compound & space group & case & method & remark & result & expt. \\
\hline
KAg3CdC6N6 & No. 149 & +0.5% biaxial strain parallel to (0001) & PBEsol & - & hole effective mass mh* harmonically averaged over directions 0.820 m0; energy relative to the unstrained structure -0.031 meV per atom; average in-plane stress (tensile positive) 0.062 GPa & - \\
ZnO & P3m1 & - & BLYP & - & hole effective mass mh* harmonically averaged over directions 0.454 m0 & ZnO (P63mc): hole mass 0.59 m_e (overall value) \\
C14H8S6 & No. 14 & at 4 GPa & r2SCAN+D3(BJ) & - & hole effective mass mh* harmonically averaged over directions 1.666 m0 & - \\
Bi2SbGaS6 & No. 160 & - & rVV10 & - & hole effective mass mh* harmonically averaged over directions 0.804 m0 & - \\
C2H10N2S5 & P21212 & - & vdW-DF2 & - & hole effective mass mh* harmonically averaged over directions 3.468 m0 & - \\
C20H12I2N4O4 & No. 9 & - & r2SCAN+D3(BJ) & - & hole effective mass mh* harmonically averaged over directions 1.388 m0 & - \\
RbInBiH & P3m1 & - & TASK & - & hole effective mass mh* harmonically averaged over directions 0.120 m0 & - \\
FeSi2 & No. 64 & at 2 GPa & PBEsol & doubtful & hole effective mass mh* harmonically averaged over directions 0.254 m0 & FeSi2 (Cmce) at ambient pressure: hole mass 0.9 m_e (multi-band fit to Udono's measured conductivity) \\
C20H10N2 & No. 2 & at 2 GPa & SCC-DFTB+LJ (tight binding) & doubtful & hole effective mass mh* harmonically averaged over directions 6.865 m0 & - \\
Mg2SiGeO6 & P1 & +1.5% uniaxial strain along [001], other dimensions held & r2SCAN & doubtful & hole effective mass mh* harmonically averaged over directions 1.671 m0 & - \\
RbBrCl2 & No. 166 & +1% biaxial strain parallel to (0001) & LDA & - & hole effective mass mh* harmonically averaged over directions 2.232 m0; energy relative to the unstrained structure 0.888 meV per atom; average in-plane stress (tensile positive) 0.507 GPa & - \\
CaAl2P2 & P63/mmc & - & MGGAC & - & hole effective mass mh* harmonically averaged over directions 0.299 m0 & - \\
Bi7SbSe12 & Pm & - & PBEsol+D3 & - & hole effective mass mh* harmonically averaged over directions 1.307 m0 & - \\
AlAsSSe3 & No. 1 & - & HISS+SOC & doubtful & hole effective mass mh* harmonically averaged over directions 1.114 m0 & - \\
ordered Cd0.5Hg0.5S & No. 33 & -0.75% biaxial strain parallel to (001) & PBEsol & doubtful: the gap is so narrow that the bands may be inverted & hole effective mass mh* harmonically averaged over directions 0.124 m0 & - \\
PbHfS3 & No. 221 & - & HLE16 & doubtful & hole effective mass mh* harmonically averaged over directions 0.977 m0 & - \\